Simulation summary

## InGa<sub>5</sub>As<sub>6</sub> in P3m1
r2SCAN+D3(BJ)+SOC results
cell volume per atom: 23.3 Å³ per atom

## Cd3Zn3SeTe5 in P3m1, at 0.5 GPa
DFT-PBEsol results
cell volume per atom: 29.7 Å³ per atom

## chalcopyrite ZnSnN<sub>2</sub> in I-42d
MS-B86bl results
cell volume per atom: 13.8 Å³ per atom

## β-Si3N4 in P63/m, -2.25% uniaxial strain along [11-20]
DFT (r2SCAN) results
cell volume per atom: 10.3 Å³ per atom
experiment: unstrained Si3N4 (P63/m): volume = 10.39 Å³/atom (200 K, diffraction)

## TaCr<sub>2</sub> in Fd-3m
DFT (r2SCAN) results
cell volume per atom: 13.7 Å³ per atom
experiment: TaCr2 (P63/mmc): volume = 14.11 Å³/atom (diffraction)

## CaReF<sub>6</sub> in R-3, (11-20) in-plane biaxial strain of +1%
DFT-PBEsol results
cell volume per atom: 18.4 Å³ per atom

## Y<sub>2</sub>SnC in R-3m
r2SCAN+SOC results
cell volume per atom: 22.5 Å³ per atom

## cubic perovskite CsHgF<sub>3</sub>, (111) in-plane biaxial strain of -2.4%
DFT (r2SCAN) results
cell volume per atom: 19.1 Å³ per atom
experiment: unstrained CsHgF3 (Pm-3m): volume = 19.09 Å³/atom (diffraction)

## Lu2ZnIn in P4/mmm
hybrid DFT (HSE06) results
cell volume per atom: 23.3 Å³ per atom

## CaLa<sub>2</sub>Ir in R-3m
DFT (r2SCAN) results
cell volume per atom: 38.1 Å³ per atom

## WMoPt<sub>4</sub> in P4/mmm, +2.4% strain applied along the [001] axis
TPSS results
cell volume per atom: 15.4 Å³ per atom

## Ga2Al2As2PSb in P2
optPBE-vdW results
cell volume per atom: 24.7 Å³ per atom